MgYNS (P4/mmm)
functional: LDA
lowest ω_opt(Γ) (< 0 if imaginary): -245.4 cm⁻¹

tetragonal CaAgIn5 (#123)
functional: r2SCAN+SOC
electronic DOS in a window of about ±0.2 eV centered on the Fermi energy: 0.388 states/eV per atom

rhombohedral K4CdP2 (#166)
functional: PET-OMAD-S (machine-learned potential)
remark: without LO-TO splitting
maximum zone-center phonon frequency (no LO-TO splitting): 345 cm⁻¹
measured: highest zone-centre phonon 355 cm⁻¹ (powder, far-infrared absorption)

rhombohedral AlTe (#160)
functional: r2SCAN+D3(BJ)
lattice constant a: 4.077 Å
unit-cell parameter c: 26.05 Å
ρ: 4.106 g/cm³
average nearest-neighbor distance ⟨dNN⟩: 2.613 Å
min. Al–1NN distance: 2.555 Å
distance from Al to its farthest first-shell neighbor: 2.672 Å